We ran GGA-PBEsol on HfNb3O8 (Immm) (remark: doubtful: it includes the strain energy of another functional's geometry) and found that its formation energy is -2.84 eV/atom.

When Ni4FeRu3 (R-3m) (at 2.5 GPa) is calculated with GGA-PBE, the lattice constant a is 5.157 Å, the lattice constant c is 12.62 Å, the density is 10.17 g/cm³, the mean distance to the nearest neighbour is 2.577 Å, the shortest distance from Ru to its first shell of neighbours is 2.577 Å and the longest distance from Ru to its first shell of neighbours is 2.579 Å.

We ran HSE06@PBE on ordered Ge0.5Si2.5N4 (Pm) (biaxially strained by -1.5% in the (001) plane) and found that its calculated band gap is 5.60 eV.

When Ba2HfPbO6 (P4/mmm) (+1.5% biaxial strain in (001), no Poisson relaxation) is calculated with SCAN (remark: doubtful), the hole mass (harmonic mean over directions) is 1.572 m_e.

When α-LiAlO2 is calculated with PBE+D3(BJ), the lowest optical phonon at the zone centre (negative if imaginary) is 276.3 cm⁻¹.

We ran MACE-MPA-0 (machine-learned potential) on Rb2CrF6 (Fm-3m) (+3% biaxial strain in (001), no Poisson relaxation) and found that its energy relative to the unstrained cell is 2.174 meV/atom and its mean in-plane stress, positive in tension is 0.702 GPa.

We ran PBE0@PBE on W2SeTe3 (P3m1) (P3m1 order with 7% unlike pairs) and found that its calculated band gap is 1.77 eV.

We ran LDA on CuAl2-type Pb2Au and found that its density of states within about 0.2 eV of the Fermi level is 0.347 states/eV per atom.

When CoAs (Pnma) is calculated with GGA-PBE, the lattice constant a is 5.266 Å, the lattice constant b is 3.494 Å, the lattice constant c is 5.861 Å, the density is 8.245 g/cm³, the mean distance to the nearest neighbour is 2.313 Å and the shortest distance from As to its first shell of neighbours is 2.313 Å. Measurements on CoAs (Pnma) find a = 5.286, b = 3.488, c = 5.867 Å (diffraction, on the paper's own axes) and a density of 8.22 g/cm³ (300 K).

We ran HSE06@PBE on ordered Mg0.25Zn0.75O (Cc) (biaxially strained by -1% in the (001) plane) and found that its calculated band gap is 3.16 eV. When Mg0.25Zn0.75O (alloy, P63mc) is measured, the band gap is 3.83 eV (film, optical absorption).

When TiTa2Nb5C4 (P3m1) is calculated with SevenNet-l3i5 (machine-learned potential), the elastic constant C44 is 61.26 GPa, the Poisson's ratio (Hill average) is 0.327, the longitudinal speed of sound in a polycrystal is 5.829 km/s, the transverse speed of sound in a polycrystal is 2.958 km/s and the elastic Debye temperature is 408.2 K.

We ran PBE+D3(BJ) on ordered InTe0.5Se0.5 (R3m) (biaxially strained by -3% in the (0001) plane) and found that its lattice constant a is 4.058 Å, its lattice constant c is 25.97 Å, its density is 5.866 g/cm³, its mean distance to the nearest neighbour is 2.732 Å, its shortest distance from Te to its first shell of neighbours is 2.804 Å and its longest distance from Te to its first shell of neighbours is 2.804 Å.